Calculated properties

SevenNet-l3i5 (machine-learned potential) run on NbAsO5 in Cc (remark: without LO-TO splitting) finished: highest optical phonon frequency at Γ = 904 1/cm
r²SCAN run on B1 lead(II) sulfide, at 3 GPa (remark: without LO-TO splitting) finished: highest optical phonon frequency at Γ = 84 1/cm; vs experiment: PbS (Fm-3m) at ambient pressure: highest zone-centre phonon = 65 cm⁻¹ (at 300 K)
GGA-PBEsol run on Lu2GaAlO6 in R3 (remark: without LO-TO splitting) finished: highest optical phonon frequency at Γ = 690 1/cm
GGA-PBE run on B2 nickel titanium in Pm-3m, no. 221, at 9 GPa (remark: without LO-TO splitting) finished: highest optical phonon frequency at Γ = 227 1/cm
GGA-PBE run on TiPtSi (titanium platinum silicide) in F-43m, no. 216, +1% uniaxial strain along [001] (remark: without LO-TO splitting) finished: highest optical phonon frequency at Γ = 284 1/cm
revPBE run on Li2InPb intermetallic in Fm-3m, no. 225 (remark: without LO-TO splitting) finished: highest optical phonon frequency at Γ = 251 1/cm
Stillinger-Weber (force field) run on ordered HgS0.5Se0.5 in P-4m2, no. 115, +0.5% biaxial strain in the (001) plane (remark: without LO-TO splitting) finished: highest optical phonon frequency at Γ = 337 1/cm
MACE-MPA-0 (machine-learned potential) run on In5GaAs6 (indium gallium arsenide) in P-4m2, no. 115, at 1.5 GPa (remark: without LO-TO splitting) finished: highest optical phonon frequency at Γ = 234 1/cm
PET-OMat-S (machine-learned potential) run on Ni3AgMg4 intermetallic in Cmmm, no. 65 (remark: without LO-TO splitting) finished: highest optical phonon frequency at Γ = 309 1/cm
r²SCAN run on Au3Sn intermetallic in Fm-3m, no. 225 (remark: without LO-TO splitting) finished: highest optical phonon frequency at Γ = 96 1/cm
SevenNet-l3i5 (machine-learned potential) run on CoNi2RhAl4 intermetallic in Pmmm, no. 47 (remark: without LO-TO splitting) finished: highest optical phonon frequency at Γ = 355 1/cm
r²SCAN run on Mg5Zn2O7 in C2/m, +4.5% uniaxial strain along [010], other dimensions held (remark: without LO-TO splitting) finished: highest optical phonon frequency at Γ = 583 1/cm
r²SCAN run on LaB6 (lanthanum hexaboride) in Pm-3m, no. 221, at 2 GPa (remark: without LO-TO splitting) finished: highest optical phonon frequency at Γ = 1288 1/cm; vs experiment: LaB6 (Pm-3m) at ambient pressure: highest zone-centre phonon = 1234 cm⁻¹ (powder, Raman scattering)
GGA-PBEsol run on cubic SrSnO3 in Pm-3m (remark: without LO-TO splitting) finished: highest optical phonon frequency at Γ = 691 1/cm
GGA-PBE run on Ge1 O6 Sn1 Zn2 in R3, no. 146 (remark: without LO-TO splitting) finished: highest optical phonon frequency at Γ = 664 1/cm
PET-OMat-S (machine-learned potential) run on Nb2TaPdSi4 (niobium tantalum palladium silicide) in Pm, no. 6 (remark: without LO-TO splitting) finished: highest optical phonon frequency at Γ = 370 1/cm
GGA-PBEsol run on KNaAl2Te4 (potassium sodium aluminum telluride) in I422, no. 97, -3% uniaxial strain along [001] (remark: without LO-TO splitting) finished: highest optical phonon frequency at Γ = 343 1/cm
GGA-PBEsol run on LaSi2 (lanthanum disilicide) in P6/mmm, no. 191, on the lattice of LaGa2 (remark: doubtful; without LO-TO splitting) finished: highest optical phonon frequency at Γ = 306 1/cm
PET-OMAD-S (machine-learned potential) run on half-Heusler YNiBi, +3% biaxial strain in the (001) plane, other dimensions held (remark: without LO-TO splitting) finished: highest optical phonon frequency at Γ = 173 1/cm
GGA-PBEsol run on CsICl2 (caesium dichloroiodide) in R-3m, no. 166 (remark: without LO-TO splitting) finished: highest optical phonon frequency at Γ = 264 1/cm
RPBE run on Al1 As1 In1 P1 in P3m1, no. 156, +1% biaxial strain in the (0001) plane (remark: without LO-TO splitting) finished: highest optical phonon frequency at Γ = 388 1/cm
PET-MAD-S 1.6 (machine-learned potential) run on Ge1 Se1 Sn1 Te1 in P4/mmm, no. 123 (remark: without LO-TO splitting) finished: highest optical phonon frequency at Γ = 107 1/cm
GGA-PBE run on C2 Hf1 Si1 in P3m1, no. 156, +0.75% shear strain between [1-100] and [0001] (remark: without LO-TO splitting) finished: highest optical phonon frequency at Γ = 803 1/cm
SevenNet-0 (machine-learned potential) run on SrMgFeH6 (strontium magnesium iron hydride) in F-43m, no. 216 (remark: without LO-TO splitting) finished: highest optical phonon frequency at Γ = 1930 1/cm